When Sr6Fe(CN2)2N3 [P21212] is calculated with DFT-HSE06, the calculated least direct gap is 1.68 eV.

We ran HSE06+D3 on ilmenite-type NaNbO3 [R-3] and found that its calculated least direct gap is 5.79 eV, its calculated band gap with spin-orbit coupling is 5.79 eV, its density is 4.42 g/cm³ and its energy above competing phases is 8 meV/atom. Experimentally, NaNbO3 (Pbcm) has a smallest direct gap of 4.45 eV (295 K, spectroscopic ellipsometry) and an optical gap of 3.5 eV (at an unstated temperature, by electron energy-loss spectroscopy, on a polycrystal). Experimentally, NaNbO3 (orthorhombic, Pbcm) has a density of 4.55 g/cm³.

We ran DFT-r2SCAN on Cd4ZnSe5 [R3m] and found that its calculated least direct gap is 1.07 eV.

We ran DFT-HSE06 on GdS2 [P21/c] and found that its calculated least direct gap is 1.83 eV.

We ran DFT-r2SCAN on Cu2CdSiTe2S2 [Fmm2] and found that its calculated least direct gap is 0.69 eV.

We ran DFT-HSE06 on CdGaON [Pmc21] and found that its calculated least direct gap is 0.33 eV.

When CdAlSbTe [Pmn21] is calculated with DFT-HSE06, the calculated least direct gap is 1.74 eV.

We ran DFT-HSE06 on PbZn2SnN4 [Pmn21] and found that its calculated least direct gap is 0.60 eV, its calculated band gap with spin-orbit coupling is 0.61 eV, its density is 7.63 g/cm³ and its energy above competing phases is 276 meV/atom.

We ran DFT-HSE06 on HP-Bi2O3 [P31c] and found that its calculated least direct gap is 2.63 eV. When Bi2O3 (β, tetragonal, P-421c) is measured, the band gap is 2.58 eV.

When In3GaSb4 [I-42m] is calculated with DFT-HSE06, the calculated least direct gap is 0.43 eV.

We ran DFT-HSE06 on Y2CuGe4O12 [P-1] and found that its calculated least direct gap is 4.60 eV and its calculated band gap with spin-orbit coupling is 4.30 eV.

When Ba2InO3Cl [P4/nmm] is calculated with DFT-HSE06, the calculated least direct gap is 4.10 eV.

When In5SnSb3Te [P1] is calculated with DFT-HSE06, the calculated least direct gap is 0.20 eV.

We ran DFT-HSE06 on 2H-molybdenum ditelluride and found that its calculated least direct gap is 1.41 eV. Measurements on MoTe2 (P63/mmc) find a smallest direct gap of 1.03 eV (room-temperature photoluminescence).

We ran DFT-HSE06 on zinc-blende beryllium selenide and found that its calculated least direct gap is 5.43 eV, its density is 4.28 g/cm³ and its energy above competing phases is -939 meV/atom. Measurements on it find a smallest direct gap of 5.5 eV (zincblende, direct gap at zone centre) and a density of 4.315 g/cm³ (sphalerite).

When phosphorus sesquisulfide [Pnma] is calculated with r²SCAN+rVV10, the calculated least direct gap is 2.59 eV.

We ran DFT-HSE06 on HgCd2S3 [Cc] and found that its calculated least direct gap is 1.49 eV.

We ran DFT-HSE06 on Ba2V3O9 [P21] and found that its calculated least direct gap is 3.29 eV.

When Pb2Ti3O8 [C2/m] is calculated with DFT-HSE06, the calculated least direct gap is 3.11 eV and the calculated band gap with spin-orbit coupling is 2.82 eV.

When Al2SiSe [I-42d] is calculated with DFT-HSE06, the calculated least direct gap is 1.97 eV and the calculated band gap with spin-orbit coupling is 1.77 eV.

We ran HSE06+D3 on CuZnAuSiTe4 [I-4] and found that its calculated least direct gap is 0.92 eV, its density is 6.72 g/cm³ and its energy above competing phases is 38 meV/atom.

When lutetium oxide [Ia-3] is calculated with r²SCANh, the calculated least direct gap is 5.05 eV, the calculated band gap with spin-orbit coupling is 4.95 eV, the density is 9.52 g/cm³ and the energy above competing phases is -643 meV/atom. In experiments on Lu2O3 (Ia-3), the band gap is 5.5 eV (optical edge), the band gap is 5.8 eV (cubic) and the density is 9.42 g/cm³ (cubic, 293 K).

When Al5Sb3Te3 [Pmm2] is calculated with DFT-HSE06, the calculated least direct gap is 1.59 eV.

We ran DFT-HSE06 on samarium metaborate [C2/c] (remark: 4f levels left out) and found that its calculated least direct gap is 7.55 eV.

We ran DFT-HSE06 on SrZnAsF [P4/nmm] and found that its calculated least direct gap is 1.51 eV and its calculated band gap with spin-orbit coupling is 1.40 eV.

When calcium orthostannate [Pbam] is calculated with r²SCANh, the calculated least direct gap is 4.43 eV, the density is 4.82 g/cm³ and the energy above competing phases is -24 meV/atom. As measured, it has a band gap of 5.05 eV.

We ran r²SCANh on SrMg2Ga2N4 [Cm] and found that its calculated least direct gap is 3.03 eV, its calculated band gap with spin-orbit coupling is 3.03 eV, its density is 4.80 g/cm³ and its energy above competing phases is -28 meV/atom. In the lab, SrMg2Ga2N4 (tetragonal, I4/m) shows a density of 4.77 g/cm³ (173 K, calculated from X-ray cell).

When Ag2CdSnTe4 [I-42m] is calculated with DFT-HSE06, the calculated least direct gap is 0.59 eV.

When Ca2Ga6O11 [Pnnm] is calculated with PBE0, the calculated least direct gap is 5.24 eV, the calculated band gap with spin-orbit coupling is 5.24 eV, the density is 4.78 g/cm³ and the energy above competing phases is 46 meV/atom.

When Ag2CdSnTe2Se2 [P1] is calculated with DFT-HSE06, the calculated least direct gap is 0.82 eV.

When Cu2MgSiSe2S2 [Pmn21] is calculated with DFT-HSE06, the calculated least direct gap is 2.43 eV, the density is 4.06 g/cm³ and the energy above competing phases is 12 meV/atom.

We ran DFT-HSE06 on Ca6SnO8 [Fm-3m] and found that its calculated least direct gap is 4.92 eV and its calculated band gap with spin-orbit coupling is 4.91 eV.